formula	space group	case	theory	remark	result	experimental value
CuAu-ordered In<sub>0.5</sub>Ga<sub>0.5</sub>Sb	-	strained +3.6% in shear between [110] and [001]	CHGNet 0.3.0 (machine-learned potential)	-	lowest ω<sub>opt</sub>(Γ) (< 0 if imaginary) 35.03 cm⁻¹	-
BInN<sub>2</sub>	R3m	at p = 2 GPa	PET-OMat-S (machine-learned potential)	without LO-TO splitting	highest Γ-point phonon frequency 1149 cm⁻¹	-
PtPd2NiGe4	Pm	-	PET-OMat-S (machine-learned potential)	-	shear modulus (VRH average) 43.97 GPa; polycrystalline Young's modulus (Hill) 118.1 GPa	-
1T-HfSe2	P-3m1	-0.5% biaxial strain in the (0001) plane	PET-OMat-S+D3(BJ) (machine-learned potential)	-	E<sub>strain</sub> 0.520 meV/atom; average in-plane stress (tensile positive) -0.713 GPa	-
4H-Ge	-	-	MACE-MPA-0 (machine-learned potential)	without LO-TO splitting	highest Γ-point phonon frequency 275 cm⁻¹	Ge (Fd-3m): highest zone-centre phonon = 300 cm⁻¹ (at room temperature, by Raman spectroscopy, on intrinsic Ge)
BiFeO<sub>6</sub>Sc<sub>2</sub>	R3	-	MACE-MPA-0 (machine-learned potential)	-	C44 55.56 GPa; ν<sub>H</sub> 0.335; polycrystalline longitudinal elastic wave velocity v<sub>l</sub> 6.287 km/s; aggregate shear-wave velocity V<sub>S</sub> 3.131 km/s; Debye temperature (elastic) 447.2 K	-
NiTi austenite	-	-	DFT-PBE	-	mass per unit volume 6.492 g/cm³; ⟨d<sub>NN</sub>⟩ 2.606 Å; lattice constant a 3.009 Å; average of the 8 shortest interatomic distances from the Ni site 2.606 Å	density = 6.5 g/cm³ (β), a = 3.01 Å (A2, probably ordered as B2 type)
GeTe<sub>3</sub>Zn<sub>2</sub>	P3m1	-	GW (G0W0@PBE)	-	computed minimum direct energy gap 1.640 eV	-
Al<sub>5</sub>Ni<sub>2</sub>	I4/mmm	-1.2% [110] uniaxial strain	EAM (force field)	-	E<sub>strain</sub> 0.622 meV/atom; σ (uniaxial, tension positive) -1.227 GPa	-
GeHf<sub>2</sub>O<sub>6</sub>	Immm	-	DFT-PBE	doubtful	hole effective mass (harmonic mean over directions) 1.032 m_e	-
O<sub>2</sub>V	P4<sub>2</sub>/mnm	fixed SnO<sub>2</sub> cell	MACE-MPA-0 (machine-learned potential)	-	lowest ω<sub>opt</sub>(Γ) (< 0 if imaginary) -261.9 cm⁻¹	-
ordered Nb<sub>0.5</sub>Ta<sub>0.5</sub>	Cmmm	-	DFT-PBEsol	-	electronic density of states near the Fermi level (within about 0.2 eV) 1.390 states/eV per atom; Fermi-surface average of v<sub>F</sub> 5.420 10⁵ m/s	-
In3AlSb3As	Pmmm	+0.8% uniaxial strain along [100]	SevenNet-0 (machine-learned potential)	-	V/N 26.6 A^3/atom	-
ordered Zr<sub>0.5</sub>Ti<sub>0.5</sub>N	P4/mmm	-	DFT-PBEsol	-	V/N 10.7 A^3/atom	-
wurtzite InP	-	(0001) plane strained biaxially by -1%	PET-OMAD-S+D3(BJ) (machine-learned potential)	-	lowest ω<sub>opt</sub>(Γ) (< 0 if imaginary) 49.39 cm⁻¹	-
ordered Hf<sub>0.5</sub>Ti<sub>0.5</sub>O<sub>2</sub>	I-4m2	strained +2.25% in shear between [110] and [001]	HSEsol	doubtful: the cells may differ in a second way, such as a distortion that only some of them made, so their differences needn't come from the stated change	computed E<sub>g</sub> 3.99 eV	Hf0.5Ti0.5O2 (orthorhombic, Pbcn): optical gap = 3.42 eV (nanostructure, nanocrystalline sputtered film, allowed indirect transition, optical transmission)
Ga2Al3P3As2	R3m	-	PET-OMat-S (machine-learned potential)	without LO-TO splitting	highest Γ-point phonon frequency 440 cm⁻¹	-
Cd<sub>2</sub>Mg<sub>2</sub>S<sub>3</sub>Se	P3m1	-	DFT-PBEsol	-	m<sub>e</sub>* 0.17 m_e	-
La<sub>5</sub>Sn<sub>3</sub>	P6<sub>3</sub>/mcm	(10-10) plane strained biaxially by +3%	DFT-PBEsol	-	electronic density of states near the Fermi level (within about 0.4 eV) 1.107 states/eV per atom; E<sub>strain</sub> 13.99 meV/atom; average in-plane stress (tensile positive) 2.333 GPa	-
Ca2ZnO3	Immm	+2.4% biaxial strain in the (001) plane	DFT-PBE	-	V/N 13.3 A^3/atom	-
α-MnAs	P63/mmc	-	DFT-PBE	-	mass per unit volume 6.706 g/cm³; ⟨d<sub>NN</sub>⟩ 2.528 Å; lattice constant a 3.672 Å; lattice constant c 5.507 Å; average of the 6 shortest interatomic distances from the As site 2.528 Å	density = 6.2 g/cm³ (hexagonal, X-ray diffraction), a = 3.72, c = 5.7 Å (B8, approximate composition)
As<sub>2</sub>Fe<sub>2</sub>K	I4/mmm	-	MACE-MPA-0 (machine-learned potential)	-	V/N 20.0 A^3/atom	-
Cl<sub>2</sub>NiO<sub>8</sub>	-	2D form	RPBE+U	-	maximum spin magnetic moment on a single atom 1.840 μB	-
ordered Hf<sub>0.75</sub>Zr<sub>0.25</sub>O<sub>2</sub>	P-4m2	(110) plane strained biaxially by +1.6%	PET-OMat-S (machine-learned potential)	-	V/N 11.6 A^3/atom	-
ZrGeO4	I-4m2	-	DFT-PBEsol	-	m<sub>e</sub>* 0.61 m_e	-
GeSi<sub>11</sub>	P3m1	-	DFT (LDA)	-	m<sub>e</sub>* 0.28 m_e	-
CSSc<sub>2</sub>	P3m1	-	DFT-PBEsol	-	ΔH<sub>f</sub> -0.88 eV atom⁻¹	-
FeMn<sub>2</sub>Pt	P4/mmm	-	PBE+rVV10L	-	net magnetic moment μ 1.76 μ_B/atom	-
AlB4N3As2	Cm	-	r2SCAN+D3(BJ)	-	avg. 1NN shell distance (As site) 1.933 Å	-
Ga<sub>3</sub>P<sub>2</sub>Sb	I-4m2	-	PET-OMat-S (machine-learned potential)	-	C44 47.12 GPa; ν<sub>H</sub> 0.246; empirical-model Hv 5.672 GPa; polycrystalline longitudinal elastic wave velocity v<sub>l</sub> 4.935 km/s; aggregate shear-wave velocity V<sub>S</sub> 2.862 km/s; Debye temperature (elastic) 329.2 K	-
Cd<sub>2</sub>Li<sub>2</sub>NSb	R3m	-	PET-OMat-S (machine-learned potential)	-	ΔH<sub>f</sub> -0.06 eV atom⁻¹	-
S<sub>2</sub>Sn	Fd-3m	-	PBE+D3(BJ)	-	bulk modulus B<sub>0</sub> 42 GPa	S2Sn (P-3m1): bulk modulus = 27.9 GPa